According to DFT-PBEsol, monoclinic As3 P2 Sb1 Sc3 Ti3 (Cm) (on the lattice of Y3Sc3P2As3Sb) has a mean density of states in a window of roughly ±0.4 eV centred on EF of 0.584 states/eV per atom. At the SOGGA level, cubic O4 Ti2 Zn1 (Fd-3m) (+2% biaxial strain in the (111) plane, other dimensions held) shows a mean density of states in a window of roughly ±0.4 eV centred on EF of 0.593 states/eV per atom. At the r2SCAN+D3(BJ) level, trigonal Pt3 Se7 Te1 Zr1 (P3m1) (+3% uniaxial strain along [11-20], other dimensions held) shows a mean density of states in a window of roughly ±0.4 eV centred on EF of 0.240 states/eV per atom, a strain energy per atom of 9.258 meV/atom and a uniaxial normal stress (compression negative) of 4.262 GPa. According to r2SCAN+D3(BJ)-ATM, HfTiTl4Al6 (I-42m) has a mean density of states in a window of roughly ±0.4 eV centred on EF of 0.418 states/eV per atom. According to r2SCAN+D3(BJ), 1T-TiSe2 (P-3m1) (at 4 GPa, started as P-3c1) (remark: doubtful) has a mean density of states in a window of roughly ±0.4 eV centred on EF of 0.274 states/eV per atom. According to DFT (LDA), hexagonal Ag1 Al3 Ni1 Pt1 Zr3 (P-62m) has a mean density of states in a window of roughly ±0.4 eV centred on EF of 0.572 states/eV per atom. According to PBEsol+SOC, Fe3Si (Fm-3m) (spins ferromagnetic) has a mean density of states in a window of roughly ±0.4 eV centred on EF of 0.914 states/eV per atom, a highest spin magnetic moment among all atomic sites of 2.468 μ_B and a maximum absolute local orbital moment of 0.045 μ_B. In the lab, Fe3Si (DO3 ordered, Fm-3m) shows an ordered moment of 1.35 μB (for Fe, polarized neutron diffraction). According to DFT-PBEsol, orthorhombic Au1 Hf2 Pt3 Zr2 (Amm2) has a mean density of states in a window of roughly ±0.4 eV centred on EF of 0.835 states/eV per atom and an energy relative to the I4mm ordering of -8.031 meV/atom. According to WC, tetragonal Sb2 U1 (P4/nmm) has a mean density of states in a window of roughly ±0.4 eV centred on EF of 2.162 states/eV per atom and a highest spin magnetic moment among all atomic sites of 1.779 μ_B. In experiments on it, the ordered moment is 1.9 μB (single crystal, for U, elastic neutron scattering). At the DFT (r2SCAN) level, Ca3LaRh4Sn8 (Cm) shows a mean density of states in a window of roughly ±0.4 eV centred on EF of 0.388 states/eV per atom. At the v2-sregTM level, tetragonal ordered Hf0.8Zr0.2Mn (P4/mmm) (spins alternating (110) planes) shows a mean density of states in a window of roughly ±0.4 eV centred on EF of 1.466 states/eV per atom and a highest spin magnetic moment among all atomic sites of 0.301 μ_B. At the DFT-PBEsol level, UPt2In (I4/mmm) (+3% biaxial strain in the (001) plane) shows a mean density of states in a window of roughly ±0.4 eV centred on EF of 1.711 states/eV per atom, a highest spin magnetic moment among all atomic sites of 1.518 μ_B, a strain energy per atom of 19.59 meV/atom and a mean biaxial stress (tension positive) of 5.332 GPa.